At the r2SCAN meta-GGA level, intermetallic CaNi9Al10 (space group P3m1, No. 156) shows a volume of 13.4 Å³ per atom.
According to HSEsol, SrCu16Be7SnSi7Te32 (space group P-42m, No. 111) has a volume of 25.4 Å³ per atom.
At the r2SCAN meta-GGA level, the vanadium telluride V7Te (space group F4132, No. 210) shows a volume of 14.1 Å³ per atom.
According to r2SCAN meta-GGA, TiO2 (space group C2/m) has a volume of 11.9 Å³ per atom. Measurements on TiO2 (P42/mnm) find a volume of 10.39 Å³/atom (300 K, diffraction).
According to r²SCAN+rVV10, the cesium vanadium tin antimonide CsV6Sn2Sb4 (space group C2/m, No. 12) has a volume of 23.6 Å³ per atom.
According to r2SCAN meta-GGA, MnCoB2 (space group P-1) has a volume of 8.0 Å³ per atom.
At the r2SCAN meta-GGA level, CsNb5W4Si18N36 (space group Cm, No. 8) shows a volume of 13.6 Å³ per atom.
According to r2SCAN meta-GGA, Ir6O (space group P-3m1) has a volume of 13.9 Å³ per atom.
At the r²SCAN+rVV10 level, RbPbBr3 (space group Cmcm) shows a volume of 35.4 Å³ per atom.
At the r²SCAN+U+rVV10 level, the tin molybdenum oxide SnMoO4 (space group P213, No. 198) shows a volume of 15.6 Å³ per atom.
At the r2SCAN meta-GGA level, Hf3Cd4B4 (space group P-3m1) shows a volume of 15.1 Å³ per atom.
At the r2SCAN meta-GGA level, the iron antimonide Fe3Sb (space group Pm-3n, No. 223) shows a volume of 14.0 Å³ per atom.